When COS (R3m) is measured, the highest zone-centre phonon is 2004 cm⁻¹ (film, 65 K, infrared transmission at normal incidence). Within rVV10, COS (R3m) (at 3 GPa) (remark: without LO-TO splitting) is found to have a highest phonon wavenumber at q = 0 (without LO–TO splitting) of 1958 cm-1.
ZrTa2Rh9 intermetallic (P-3m1, #164) was studied in PET-OMat-S (machine-learned potential) (remark: without LO-TO splitting), where its highest phonon wavenumber at q = 0 (without LO–TO splitting) equals 238 cm-1.
Within r2SCAN, potassium aluminum niobium oxide (KAl2NbO6) (R3, #146) (remark: without LO-TO splitting) is found to have a highest phonon wavenumber at q = 0 (without LO–TO splitting) of 784 cm-1.
When ZnMoO4 (P2/c) is measured, the highest zone-centre phonon is 878 cm⁻¹ (powder, FT-Raman). Within LC-ωPBE, monoclinic zinc molybdate (remark: without LO-TO splitting) is found to have a highest phonon wavenumber at q = 0 (without LO–TO splitting) of 966 cm-1.